Computed values

CeRhPN (P4/nmm)
functional: DFT (r2SCAN)
formation enthalpy: -1.36 eV atom⁻¹

rhombohedral Br3GeRb (No. 161)
functional: r2SCAN+rVV10
formation enthalpy: -1.17 eV atom⁻¹

rhombohedral AuGaS2 (No. 166)
functional: r2SCAN+rVV10
formation enthalpy: -0.49 eV atom⁻¹

rhombohedral Ag12Al2Cd3Mg3 (No. 166)
functional: DFT (r2SCAN)
formation enthalpy: -0.10 eV atom⁻¹

rhombohedral Br3K (No. 166)
functional: r2SCAN+rVV10
formation enthalpy: -0.98 eV atom⁻¹

hexagonal Pb3SbZr5 (No. 193)
functional: DFT (r2SCAN)
formation enthalpy: -0.50 eV atom⁻¹

trigonal Mo6P8Si (No. 157)
functional: DFT (r2SCAN)
formation enthalpy: -0.57 eV atom⁻¹

rhombohedral Ca2IP (No. 166)
functional: DFT (r2SCAN)
formation enthalpy: -1.64 eV atom⁻¹

orthorhombic K2Se2Te (No. 36)
functional: DFT (r2SCAN)
formation enthalpy: -0.97 eV atom⁻¹

rhombohedral BaFGaH4 (No. 146)
functional: DFT (r2SCAN)
formation enthalpy: -1.05 eV atom⁻¹

CrB-type NiZr
functional: DFT (r2SCAN)
formation enthalpy: -0.46 eV atom⁻¹
experiment: formation enthalpy = -97.1 kJ/mol (powder, calorimetry)

Mg3Rh3Pb (R-3m)
functional: DFT (r2SCAN)
formation enthalpy: -0.44 eV atom⁻¹

hexagonal AsKZn (No. 194)
functional: DFT (r2SCAN)
formation enthalpy: -0.60 eV atom⁻¹

LiF2 (C2/m)
functional: r2SCAN+rVV10
formation enthalpy: -2.11 eV atom⁻¹

SmCu2Ge2 (I4/mmm)
functional: DFT (r2SCAN)
formation enthalpy: -0.59 eV atom⁻¹

hexagonal AgSnTm (No. 189)
functional: DFT (r2SCAN)
formation enthalpy: -0.59 eV atom⁻¹

NiAs-type AsTi
functional: DFT (r2SCAN)
formation enthalpy: -1.05 eV atom⁻¹

Mg2Ir5B2As (P4/mbm)
functional: DFT (r2SCAN)
formation enthalpy: -0.46 eV atom⁻¹

cubic H6IrLaNa (No. 216)
functional: DFT (r2SCAN)
formation enthalpy: -0.57 eV atom⁻¹

orthorhombic BrCaS2Sb (No. 62)
functional: r2SCAN+rVV10
formation enthalpy: -1.33 eV atom⁻¹

cristobalite-type BO4P
functional: DFT (r2SCAN)
formation enthalpy: -2.48 eV atom⁻¹

tetragonal Al5La2Sc4 (No. 139)
functional: DFT (r2SCAN)
formation enthalpy: -0.40 eV atom⁻¹

matlockite-type BiClO
functional: r2SCAN+rVV10
formation enthalpy: -1.50 eV atom⁻¹
experiment: formation enthalpy = -366.9 kJ/mol (tetragonal, 298 K)

rhombohedral Hg2O2Pd3 (No. 166)
functional: DFT (r2SCAN)
formation enthalpy: -0.34 eV atom⁻¹

monoclinic Ga2GeS4 (No. 3)
functional: r2SCAN+rVV10
formation enthalpy: -0.59 eV atom⁻¹

orthorhombic perovskite CdO3Ti (No. 62)
functional: DFT (r2SCAN)
formation enthalpy: -2.52 eV atom⁻¹
experiment: CdO3Ti (α): formation enthalpy = -294.42 kcal/mol (298 K)

CaZn2AsP (P21/m)
functional: DFT (r2SCAN)
formation enthalpy: -0.82 eV atom⁻¹

trigonal AlLuO6Te (No. 149)
functional: r2SCAN+rVV10
formation enthalpy: -2.64 eV atom⁻¹

tetragonal F4Li2Pb (No. 121)
functional: DFT (r2SCAN)
formation enthalpy: -2.68 eV atom⁻¹

cubic CRu3Sn (No. 221)
functional: DFT (r2SCAN)
formation enthalpy: 0.05 eV atom⁻¹

trigonal BOs2Pt (No. 164)
functional: DFT (r2SCAN)
formation enthalpy: -0.06 eV atom⁻¹

monoclinic O4SnTi (No. 12)
functional: r2SCAN+rVV10
formation enthalpy: -2.58 eV atom⁻¹